{"compound": "tetragonal KCdF2Br", "space_group": "P4/mmm", "method": "PBEsol", "electron effective mass [electron masses]": 0.34}
{"compound": "Mg2Cu2Al", "space_group": "Immm", "method": "r2SCAN", "density of states within about 0.2 eV of the Fermi level [states/eV per atom]": 0.292, "Drude plasma energy (mean over directions) [eV]": 6.754, "resistivity times mean free path, ρλ (mean over directions) [10⁻¹⁶ Ω m²]": 10.93}
{"compound": "ZnSnBr6", "space_group": "R-3", "method": "r2SCAN", "remark": "without LO-TO splitting", "highest zone-center phonon [cm⁻¹]": 195}
{"compound": "monoclinic GaB3N4", "space_group": "Pm", "system": "cell parameters taken from ScB3N4", "method": "MGGAC", "theoretical band gap [eV]": 2.02}
{"compound": "orthorhombic Ti2Zn2Sn", "space_group": "Cmmm", "method": "HSE03", "remark": "without LO-TO splitting", "highest zone-center phonon [cm⁻¹]": 277}
{"compound": "AgAuSn8", "space_group": "C222", "method": "HSE06", "volume [Å³ per atom]": 25.5}
{"compound": "cubic Ba2ScAsO6", "space_group": "Fm-3m", "method": "HSE06", "theoretical band gap [eV]": 4.64}
{"compound": "cubic LiCdIrH6", "space_group": "F-43m", "method": "revTPSS", "electron effective mass [electron masses]": 0.59}
{"compound": "CaCdAg4S4", "space_group": "C2/m", "method": "SCAN", "electron effective mass [electron masses]": 0.08}
{"compound": "tetragonal SrCaLa2Rh", "space_group": "P4/mmm", "method": "MACE-MPA-0 (machine-learned potential)", "bulk modulus [GPa]": 34}
{"compound": "Sc2InAl3N6", "space_group": "P-3m1", "system": "+1.6% biaxial strain in the (0001) plane", "method": "SCAN0", "volume [Å³ per atom]": 10.1}
{"compound": "rhombohedral In3Al2As5", "space_group": "R3m", "method": "r²SCANh", "theoretical smallest direct gap [eV]": 1.171}
{"compound": "trigonal Zr2CN", "space_group": "P3m1", "system": "cell parameters taken from Ti2CN", "method": "r2SCAN", "density of states within about 0.4 eV of the Fermi level [states/eV per atom]": 0.195}
{"compound": "rhombohedral Ca2Rh3As", "space_group": "R-3m", "system": "(0001) biaxial strain, ε = +0.5%", "method": "HSE06", "volume [Å³ per atom]": 17.5}
{"compound": "MgZn5S4Se2", "space_group": "P3m1", "system": "-1% biaxial strain in the (0001) plane", "method": "r²SCAN+D3(BJ)-ATM", "mean electronic relative permittivity": 5.387, "long-wavelength refractive index (mean over directions)": 2.321, "birefringence (extraordinary less ordinary index)": 0.010}
{"compound": "TiIrRuGe", "space_group": "I-4m2", "method": "HSE06", "remark": "without LO-TO splitting", "highest zone-center phonon [cm⁻¹]": 273}
{"compound": "trigonal Ge4S3Se3Te2", "space_group": "P3m1", "method": "r²SCAN+rVV10", "density of states within about 0.4 eV of the Fermi level [states/eV per atom]": 0.365}
{"compound": "cubic gold (Au)", "space_group": "Fm-3m", "system": "(111) biaxial strain, ε = -1.5%", "experimental value": "unstrained Au (Fm-3m): plasma energy = 9.02 eV (Drude fit to measurements, epsilon infinity taken as 1), plasma energy = 8.9 eV (Drude fit with constant interband permittivity), plasma energy = 9.03 eV (Drude fit by eye to infrared optical constants)", "method": "PBEsol", "density of states within about 0.2 eV of the Fermi level [states/eV per atom]": 0.282, "mean Fermi velocity [10⁵ m/s]": 13.44, "Drude plasma energy (mean over directions) [eV]": 8.961, "Drude plasma energy (in the basal plane) [eV]": 9.015, "Drude plasma energy (along c) [eV]": 8.850, "resistivity times mean free path, ρλ (mean over directions) [10⁻¹⁶ Ω m²]": 8.335}
{"compound": "Ga4BAs5", "space_group": "I-4m2", "system": "+2% uniaxial strain along [100]", "method": "GFN1-xTB (tight binding)", "lowest optical phonon at the zone centre (negative if imaginary) [cm⁻¹]": 43.77}
{"compound": "tetragonal Y2NiMg", "space_group": "P4/mmm", "system": "cell parameters taken from Y2NiZn", "method": "HSE06", "density of states within about 0.2 eV of the Fermi level [states/eV per atom]": 0.453}
{"compound": "cubic PtAlSi", "space_group": "F-43m", "method": "PBEsol+SOC", "volume [Å³ per atom]": 16.2}
{"compound": "tetragonal SrPtGe3", "space_group": "I4mm", "system": "+2.4% strain applied along the [001] axis", "method": "r2SCAN", "density of states within about 0.2 eV of the Fermi level [states/eV per atom]": 0.314, "energy relative to the unstrained cell [meV/atom]": 3.009, "uniaxial stress, positive in tension [GPa]": 2.071}
{"compound": "trigonal SrHfP2O8", "space_group": "P-3m1", "method": "PET-OMat-S (machine-learned potential)", "volume [Å³ per atom]": 14.4}
{"compound": "B1 calcia", "system": "4 GPa", "experimental value": "CaO (Fm-3m) at ambient pressure: highest zone-centre phonon = 311 cm⁻¹", "method": "LDA", "remark": "without LO-TO splitting", "highest zone-center phonon [cm⁻¹]": 312}
{"compound": "orthorhombic KRbAg2O4", "space_group": "Amm2", "system": "10 GPa", "method": "r²SCAN0", "theoretical band gap [eV]": 3.24}
{"compound": "triclinic Rb2LuGaBr5Cl", "space_group": "P1", "method": "PET-OMAD-S (machine-learned potential)", "volume [Å³ per atom]": 33.4}
{"compound": "orthorhombic hafnium germanate (HfGeO4)", "space_group": "Cmmm", "system": "+3% biaxial strain parallel to (001), zero out-of-plane strain", "method": "HSE06", "theoretical smallest direct gap [eV]": 3.117}
{"compound": "rhombohedral PtNi3O6", "space_group": "R3", "method": "r2SCAN", "remark": "without LO-TO splitting", "highest zone-center phonon [cm⁻¹]": 631}
{"compound": "orthorhombic Cd4SnS3Se2", "space_group": "Imm2", "system": "cell parameters taken from Pb4SnS3Se2", "method": "PBEsol", "mean distance to the nearest neighbour [Å]": 2.669, "mean distance from the Cd site to its 6 nearest neighbours [Å]": 2.998}
{"compound": "tetragonal LaLuCu2O2Se2", "space_group": "P4mm", "method": "r²SCAN+D4", "volume [Å³ per atom]": 16.7}
{"compound": "cubic platinum dibismuthide", "experimental value": "band gap = 0 eV (β, a metal, no gap)", "method": "HISS", "theoretical band gap [eV]": 0.00}
{"compound": "Sc2NbZn", "space_group": "P4/mmm", "method": "PBEsol", "volume [Å³ per atom]": 18.8}